AlN, vacancy-assisted diffusion of substitutional C on N sites, q=0 | r2SCAN | migration barrier within the (0 0 1) plane 4.95 eV | highest transition state energy for dopant hopping 4.47 eV | upper-bound estimate of the three-dimensional migration energy barrier 5.10 eV
bixbyite In2O3, H hopping between interstitial positions, q=+1 | CCSD(T) embedded in RPA+ (remark: this method missed its lab check) | ΔE_m for three-dimensional migration 0.87 eV
V2S3 (11-1) [No. 2], terminated by 3 S, with 4 V beneath | r2SCAN | change in distance of the outermost S atoms from the slab midplane on relaxation 0.09 angstrom
monoclinic HfO2 [No. 14], Y on the Hf site complexed with Si on the Hf site | HSE06 | E_b (positive = bound) for Fermi energy at mid-gap 0.45 eV | E_b (positive = bound) for neutral defects 0.96 eV
ScFe2Si2 [Pbcm], (110) surface, ending in Si over Fe | r2SCAN | Fe magnetic moment (topmost sites, within atomic spheres) 2.12 μB
Tb5O4(SeO3)2Cl3 [No. 12], Cl hopping between interstitial positions, ion charge: -1, path: the easiest | r²SCAN on a learned potential's paths | migration energy 0.73 eV
Mg2SiO4 [No. 36], native O interstitial | r²SCAN with HSE06 band edges | unpaired-electron count n_unp at a net charge of +2 0.00 | unpaired-electron count n_unp at a net charge of 0 0.00 | unpaired-electron count n_unp at a net charge of -1 1 | unpaired-electron count n_unp at a net charge of -2 0.00
beta-Ga2O3 [No. 12], native Ga interstitial complexed with N on the O site | HSE06 | (2+/0) defect level above the top of the valence band 4.15 eV | (2+/0) defect level below the bottom of the conduction band 0.03 eV
Ti2V2C3 (31-1) [No. 12], V-terminated, with Ti2C3 beneath | r2SCAN | work function Φ 4.1 eV
SmAsS (100) [No. 62], S-terminated, with Sm beneath | r2SCAN | change in distance of the outermost S atoms from the slab midplane on relaxation 0.07 angstrom
Ti3NiAl2O [Fd-3m], Al and Ni on each other's sites, charge: 0 | r2SCAN | energy cost of swapping two nearby atoms 1.13 eV
FeCr2S4 (40-1) [No. 12], S-terminated, with Cr beneath | r2SCAN | change in distance of the outermost S atoms from the slab midplane on relaxation -0.05 angstrom
ZnInGaO4 [No. 160], Na on the Zn site | HSE06 (remark: further charges may be stable) | zero-phonon line (ZPL) for electron capture at q = 0 2.41 eV | structural relaxation energy after a defect of charge 0 captures an electron 1.07 eV | mean phonon energy E_ph for capture of an electron by the 0 charge state 47 meV | Huang–Rhys factor S (lower bound, electron capture, q = 0) 22.9 | classical barrier for electron capture by multiphonon emission at a center of charge 0 0.42 eV | PL band maximum ħω_max for radiative capture of a CBM electron in charge state 0 1.34 eV
Cr5S8 (20-1) [No. 12], terminated by 3 S, with S beneath | r2SCAN | work function Φ 6.6 eV
V6O11 [No. 2] | r²SCAN+U | formation energy from the elements -2.5 eV per atom; vs experiment: formation enthalpy = -4099 kJ/mol (powder, 298.15 K, combustion calorimetry)
Li3PS4 [Pmn21], (110) surface, ending in Li over S, Li and S | r2SCAN | change in distance of the outermost Li atoms from the slab midplane on relaxation -0.50 angstrom